Crystal  Symmetry  System  Theory  Remark  Result  observed
O3-NaTiO2  R-3m  -  r2SCAN+DMFT at 600 K with no U on the anions, paramagnetic  -  first plasmon energy from dynamical mean-field theory, for the best-conducting or mean polarisation 1.96 eV  -
monoclinic sodium manganese silicate  Pc  -  HSE06, on the structure from r2SCAN, of the electrons alone, at long wavelengths  -  optical birefringence 0.021; index of refraction 1.605  -
tetragonal GaBi2Te  P4/mmm  (1 1 0)-oriented surface  r2SCAN+rVV10  -  WF 4.4 eV  -
rhombohedral Y2Ir3Si  R-3m  (01-12)-oriented surface  r2SCAN  -  WF 3.6 eV  -
orthorhombic CaPtO3  Cmcm  -  PBE0  -  ε(0) 12  -
filled skutterudite CaOs4Sb12  Im-3  (110) surface  r2SCAN  -  E_surf 1.0 J/m^2  -
monoclinic Ca2Sn3O8  C2/m  -  BSE on r2SCAN  -  oxygen K-edge XANES linear dichroic signal 1.92 Mb; energy of the first O K-edge peak below the conduction band minimum (BSE) -0.3 eV  -
C15 CaAl2  Fd-3m  -  phonons alone in r2SCAN, at 300 K  -  electron λ_mfp (300 K, r2SCAN) 12.0 nm  -
D0a TiCu3  -  (1 2 1)-oriented surface  r2SCAN  -  E_surf 2.0 J/m^2  -
orthorhombic Ba4Ag3Mn2O4Se4  Ibam  -  r2SCAN  -  mass density 6.47 g/cm^3; formation energy ΔE_cp relative to the most competing phases 82 meV/atom; cohesive energy 4.43 eV per atom; D(E_F) 0.09 per eV per atom  -
hexagonal dicobalt germanide  P63/mmc  -  r2SCAN  -  TDDFT absorption depth at 30.4 nm 18.9 nm; TDDFT absorption depth at 58.4 nm 9.1 nm; reflectance at a wavelength of 30.4 nm from time-dependent density functional theory 0.72 %; reflectance at a wavelength of 58.4 nm from time-dependent density functional theory 16.7 %  -
cubic Ba4Au3Si20  Pm-3n  (1 1 0)-oriented surface  r2SCAN  -  WF 3.8 eV  -
cubic Au2MnAl  Fm-3m  -  r2SCAN  -  K_0 134 GPa  -
monoclinic cobalt(III) phosphate  Cc  -  r2SCAN+U  -  magnetization M 0.0 μB per atom  -
Ba2SrTeO6  R-3  -  Meep, on r2SCAN with the gap of HSE06  -  wire grid polarizer contrast ratio at 193 nm 5.1 dB; optical transmission through the wire-grid polarizer (WGP) at 193 nm 70 %  -
tetragonal SrNb7O9  P4/mmm  -  r2SCAN  -  r2SCAN resistivity of a square wire of width 8 nm at room temperature, including any spin-orbit correction 52.1 micro-ohm cm; r2SCAN Drude scattering time τ of electrons at room temperature, including any SOC correction 13.1 fs; phonon-limited resistivity at 77 K from the Ziman formula (r2SCAN, including any spin-orbit correction) 4.20 micro-ohm cm; plasma frequency ω_p (r²SCAN, with any spin-orbit correction) 2.99 eV; temperature coefficient of resistivity (TCR) due to electron-phonon scattering at room temperature 0.407 % per K; r2SCAN electrical resistivity anisotropy ratio (max/min, including any SOC correction) 3.58  -
double perovskite Sr2CaWO6  P21/c  -  r2SCAN  -  r2SCAN Boltzmann-transport lattice thermal conductivity κ_l along the best-conducting direction at room temperature 2.91 W/m-K  -
orthorhombic La2SiP  Cmcm  -  r2SCAN  -  calculated band-gap energy 0.0 eV  -
Ag2MgSiTe4  I-42m  -  r2SCAN, harmonic  -  minimum optical phonon frequency at q = 0 (r2SCAN, imaginary given as negative) 34 cm⁻¹; highest optical phonon frequency at the Gamma point calculated with r2SCAN without LO/TO splitting 350 cm⁻¹; minimum r2SCAN phonon frequency at cell-doubling zone-boundary points (negative if imaginary) 23 cm⁻¹; softest unstable phonon frequency calculated with the r2SCAN functional (negative, or 0 if there is none) 0 cm⁻¹; ω_max (r2SCAN) 362 cm⁻¹; avg. phonon freq. (DFT, r2SCAN) 136 cm⁻¹  -
monoclinic lanthanum niobate  -  -  r2SCANh  -  optical permittivity ε_opt 4.22; frequency of the lowest Γ-point optical mode 94 cm⁻¹; highest zone-centre vibrational frequency including the LO shift 841 cm⁻¹  -
Gd2Ni2O5  P4/mmm  -  r2SCAN+U  -  shear modulus G 58 GPa; E 153 GPa  -
tetragonal Ba3In2O6  I4/mmm  -  G₀W₀@r2SCAN (with r2SCAN's spin-orbit coupling added)  -  calculated G0W0+SOC direct band gap 3.08 eV; calculated E_g,dir − E_g (G0W0+SOC) 0.55 eV  -
hexagonal Nb5Si3B  P63/mcm  (21-30)-oriented surface  r2SCAN  -  WF 4.5 eV  -
tetragonal AgCuZnSiTe4  I-4  -  r2SCAN+rVV10  -  r2SCAN Boltzmann-transport lattice thermal conductivity κ_l along the best-conducting direction at room temperature 2.97 W/m-K  -
Zn2SnSe4  I-42m  -  r2SCAN  without LO-TO splitting  maximum zone-center phonon frequency (no LO-TO splitting) 234 cm⁻¹  -
orthorhombic LiCa3Sb  Cmcm  -  r2SCAN  -  spectral width of the hyperbolic region 0.00 eV; chroma 13; CIELAB lightness 68.5; CIELAB a* 8; CIE b* 10; smallest eigenvalue of the plasma frequency tensor 2.22 eV  -
Bi2Fe4O9  Pbam  -  r2SCAN+U  -  mean atomic volume 14 A^3/atom  volume 13.34 Å³/atom (diffraction)
lisiguangite (BiCuPtS3)  -  -  r2SCAN  -  mass density 7.72 g/cm^3; formation energy ΔE_cp relative to the most competing phases -44 meV/atom; cohesive energy 3.92 eV per atom  -
TaPd5  Cmmm  (131) surface  r2SCAN  -  WF 4.9 eV  -
hexagonal Li8CoO6  P63cm  -  r2SCAN+U, with HSE06's ε∞  -  highest zone-centre vibrational frequency including the LO shift 762 cm⁻¹  -
orthorhombic Bi2Se2S  Pnma  -  AMSET (on HSE06's bands)  -  electron mobility in the photodiode 35.3 cm²/(V s); μ_h (photodiode) 12.5 cm²/(V s)  -
Sc3TaCo4  P4/mmm  -  r2SCAN  -  K_0 125 GPa  -